YBiO₂I₂, Te-for-I substitution (next to 1 Bi, 4 I, 4 O and 4 Y) in a sheet, 1 in 8 by DFT (PBEsol) (remark: doubtful) → work function φ 5.95 eV
digallium pentatelluride [Cmc2₁, #36] by PET-OMAD-S+D3(BJ) (machine-learned potential) → cell volume per atom 28.4 Å^3/atom
Sr₄As₂Te [I4₁/amd, #141], Se-for-As substitution, 1 in 8 by DFT-LDA → calculated largest gap near E_F 1.136 eV, calculated occupied-unoccupied gap 0.000 eV
IrSn₂ [Fm3̄m, #225], Bi-for-Sn substitution, 1 in 16 by DFT (PBEsol) → substitutional energy 0.57 eV
Ti2N [P-31m] by BEEF-vdW (remark: doubtful: it includes the strain energy of another functional's geometry) → formation energy from the elements -1.20 eV/atom [expt.: Ti2N (P42/mnm): formation enthalpy -397.4 kJ/mol, or -1.373 eV/atom (handbook value quoted as experimental)]
LaZnRhGe₂ [I4̄m2, #119], neutral Ge-site vacancy, 25-atom cell, from the pure elements by r²SCAN+SOC (remark: doubtful: it includes the strain energy of another functional's geometry) → formation energy E_f 1.62 eV
WMo9Ge6 [C2] by r²SCAN+SOC → density of electronic states g(E) within roughly 0.4 eV on either side of the Fermi level 0.639 states/eV per atom
BaCuCoF₆ [C2, #5], neutral F-site vacancy (site 3 of 3), 27-atom cell by LC-ωPBE → calculated occupied-unoccupied gap 5.199 eV, total spin moment m_s of the cell 11 μ_B, maximum local spin moment 2.709 μ_B
Yb₇Au₃ [P6₃mc, #186], neutral Yb-site vacancy (site 3 of 3), 40-atom cell, Au-rich by DFT (PBEsol) → formation energy E_f 0.61 eV
Hf₂CSb(112̄0) surface [P6₃/mmc, #194], 6.8 Å film by r2SCAN meta-GGA → surface energy 1.80 J m⁻²
VTiCN [R3m] by r2SCAN meta-GGA → density of electronic states g(E) within roughly 0.4 eV on either side of the Fermi level 0.498 states/eV per atom
YNiCu(110) surface [Pmma, #51], 9.4 Å film by WC (remark: doubtful) → density of electronic states g(E) within roughly 0.2 eV on either side of the Fermi level 0.624 states/eV per atom
Fe2Co2Ni [I4mm], (100) surface, 4.9 Å film by HSEsol (remark: doubtful: the run may have ended in a false, metastable or unconverged electronic or spin state) → density of electronic states g(E) within roughly 0.2 eV on either side of the Fermi level 0.359 states/eV per atom, spin polarization near E_F -30.11 %, maximum local spin moment 3.333 μ_B
TaNi₆Cu₅(001) surface [P2/m, #10], 6.1 Å film by r2SCAN meta-GGA → mean nearest-neighbour distance 2.452 angstrom, slab thickness between the outermost nuclei 4.186 angstrom, minimum atomic pair distance r_min 2.442 angstrom
La₂AlSi(010) surface [Pmc2₁, #26], 6.1 Å film by r2SCAN meta-GGA → mean nearest-neighbour distance 2.821 angstrom, slab thickness between the outermost nuclei 4.359 angstrom, minimum atomic pair distance r_min 2.585 angstrom
YAgAl [P6̄2m, #189] by DFT (PBEsol) (remark: without LO-TO splitting) → ω_max(Γ) 262 cm^-1
Rb₂MnI₆ [Fm3̄m, #225], neutral Rb self-interstitial, 36-atom cell by r2SCAN meta-GGA → total spin moment m_s of the cell 13 μ_B, maximum local spin moment 3.850 μ_B
selenium disulfide [P1, #1] by r²SCAN0 → calculated largest gap near E_F 3.056 eV, calculated occupied-unoccupied gap 3.056 eV
MgGa₂SiAs₄(100) surface [I4̄2m, #121], 11.5 Å film by DFT (PBEsol) → surface energy 1.16 J m⁻²
molybdenum mononitride [P6₃/mmc, #194], F-for-N substitution, 1 in 16 by optPBE-vdW → density of electronic states g(E) within roughly 0.4 eV on either side of the Fermi level 0.489 states/eV per atom
Hg₂SiS₄(100) surface [I4̄2m, #121], 8.7 Å film by r2SCAN meta-GGA → conduction band minimum below the vacuum level 4.29 eV
SrYO(110) surface [C2/m, #12], 7.8 Å film by GAM (remark: doubtful: it includes the strain energy of another functional's geometry) → surface energy 0.68 J m⁻²
xifengite (Fe₅Si₃), Ru-for-Fe substitution (8-fold site), 1 in 20 by DFT (PBEsol) → substitutional energy 0.72 eV
Sr₄Mg₅La [P4/mmm, #123] by rMS-RPBEl → density of electronic states g(E) within roughly 0.2 eV on either side of the Fermi level 0.953 states/eV per atom